DFT results

PET-OMat-S (machine-learned potential) run on Co4Fe3Ni2Sn3 (P-3m1) finished: volume = 13.5 Å³/atom
DFT (PBEsol) run on rock-salt calcium monoselenide, +2.25% shear strain between [001] and [110] (remark: without LO-TO splitting) finished: highest zone-center phonon = 183 cm-1 [expt.: unstrained CaSe (Fm-3m): highest zone-centre phonon = 168 cm⁻¹ (single crystal, infrared reflection)]
HSE06@PBE run on ilmenite-type lithium metaniobate finished: theoretical band gap = 5.90 eV [expt.: LiNbO3 (R3c): optical gap = 3.78 eV (single crystal, indirect, non-reduced crystal, optical absorption)]
RPBE run on Ga4PSb3 (P-43m) (remark: doubtful) finished: density of states within about 0.2 eV of the Fermi level = 0.016 states/eV per atom
GW (G₀W₀@PBE) run on AlGa3P4 (Amm2) finished: theoretical smallest direct gap = 2.347 eV
DFT (PBEsol) run on Fe5Pt3Ni2 (P4/mmm) finished: density of states within about 0.2 eV of the Fermi level = 0.707 states/eV per atom, spin polarisation near the Fermi level = -45.38 %, largest spin moment on one atom = 2.772 μB
DFT (PBE) run on In2N5Sc3 (C2/m), -2.25% uniaxial strain along [001], other dimensions held finished: mean distance to the nearest neighbour = 2.239 Å, shortest distance from N to its first shell of neighbours = 2.215 Å, longest distance from N to its first shell of neighbours = 2.335 Å
DFT-LDA run on Mn2HgSn (Pmmm), +4.5% biaxial strain in the (100) plane, other dimensions held finished: density of states within about 0.4 eV of the Fermi level = 0.704 states/eV per atom, largest spin moment on one atom = 4.047 μB
DFT (PBEsol) run on Fe4O3S3 (R32), at 5 GPa (remark: not the ground state) finished: density of states within about 0.2 eV of the Fermi level = 0.679 states/eV per atom, spin polarisation near the Fermi level = -87.95 %, largest spin moment on one atom = 1.229 μB
GLLB-SC run on MoS3Se3W2, 2D sheet, +2% biaxial strain in its plane finished: hole mass (harmonic mean over directions) = 1.813 m_e
EAM (force field) run on FeNi6Pt (Pmm2), +0.5% biaxial strain in the (001) plane finished: volume = 11.2 Å³/atom
DFT (PBE) run on As2GaIn2Sb (Imm2) finished: volume = 29.7 Å³/atom
DFT (PBE) run on C3GeSi3Sn (P3m1) finished: density of states within about 0.2 eV of the Fermi level = 0.149 states/eV per atom
PET-OMAD-S (machine-learned potential) run on Pt4Si3Zn3 (P2/m) finished: formation energy = -0.55 eV/atom
PET-OMat-S (machine-learned potential) run on TaNb3As2P2 (Pmm2), +2.4% uniaxial strain along [001] finished: volume = 17.1 Å³/atom
PBE+D3(BJ) run on Hf3Se6Te4Zr2 (P3m1) finished: formation energy = -1.14 eV/atom
GFN1-xTB (tight binding) run on GeSn (R-3m), +0.75% uniaxial strain along [11-20] finished: volume = 28.5 Å³/atom
DFT (PBE) run on CrVO3 (R3c), +1.5% shear strain between [1-100] and [11-20] finished: density of states within about 0.2 eV of the Fermi level = 0.500 states/eV per atom, spin polarisation near the Fermi level = -100 %, largest spin moment on one atom = 2.104 μB, energy relative to the unstrained cell = 0.594 meV/atom, shear stress = 1.258 GPa
GW (G₀W₀@PBE) run on KGaF4 (I-4m2) finished: theoretical band gap = 9.43 eV
PET-MAD-S 1.6 (machine-learned potential) run on Hg2SSe (Cm) finished: shear modulus (Hill average) = 13.73 GPa, Young's modulus (Hill average) = 37.73 GPa
DFT (PBE) run on TiHfGe2 (P-6m2) finished: volume = 18.0 Å³/atom
DFT (r2SCAN) run on HfWN2 (P-6), +2.25% biaxial strain in the (0001) plane finished: lattice constant a = 5.349 Å, lattice constant c = 5.768 Å, density = 13.61 g/cm³, mean distance to the nearest neighbour = 2.119 Å, shortest distance from W to its first shell of neighbours = 2.039 Å, longest distance from W to its first shell of neighbours = 2.167 Å
PET-OMat-S (machine-learned potential) run on GeSi7C8 (P3m1), -2.25% uniaxial strain along [0001] finished: volume = 10.5 Å³/atom
optB86b-vdW run on HgS2Se2SiZn (P-4), +3% biaxial strain in the (110) plane, other dimensions held finished: theoretical smallest direct gap = 1.208 eV
DFT (PBEsol) run on CuO6ScSn2 (Pmm2) finished: density = 6.018 g/cm³, mean distance to the nearest neighbour = 2.038 Å, lattice constant a = 3.216 Å, lattice constant b = 7.632 Å, lattice constant c = 4.969 Å, mean distance from the Sc site to its 8 nearest neighbours = 2.286 Å
hybrid DFT (HSE06) run on scandium orthotantalate (ScTaO4) (Pc) finished: theoretical smallest direct gap = 4.751 eV
DFT (PBE) run on O6Si2Sn (C2), +1% uniaxial strain along [100], other dimensions held finished: mean distance to the nearest neighbour = 1.669 Å, shortest distance from Si to its first shell of neighbours = 1.630 Å, longest distance from Si to its first shell of neighbours = 1.641 Å
DFT (PBEsol) run on Br6Cs5Rb (P-3m1) finished: density = 3.746 g/cm³, mean distance to the nearest neighbour = 3.558 Å, lattice constant a = 5.042 Å, lattice constant c = 24.75 Å, mean distance from the Br site to its 6 nearest neighbours = 3.568 Å
DFT (PBE) run on B4InP5 (Cm) finished: density of states within about 0.2 eV of the Fermi level = 0.060 states/eV per atom
rev-vdW-DF2 run on herzenbergite (stannous sulfide) finished: lattice constant a = 11.35 Å, lattice constant b = 4.026 Å, lattice constant c = 4.309 Å, density = 5.084 g/cm³, mean distance to the nearest neighbour = 2.647 Å [expt.: a = 11.19, b = 3.98, c = 4.33 Å (295 K, synchrotron powder XRD, on the paper's own axes), density = 5.22 g/cm³ (herzenbergite)]
DFT (PBE) run on Mo4W (Fmmm), +2% biaxial strain in the (001) plane finished: density of states within about 0.2 eV of the Fermi level = 0.615 states/eV per atom, energy relative to the unstrained cell = 16.37 meV/atom, mean in-plane stress, positive in tension = 8.121 GPa
rev-vdW-DF2 run on CuZr (Cmcm), -3% biaxial strain in the (100) plane finished: theoretical band gap = 0.00 eV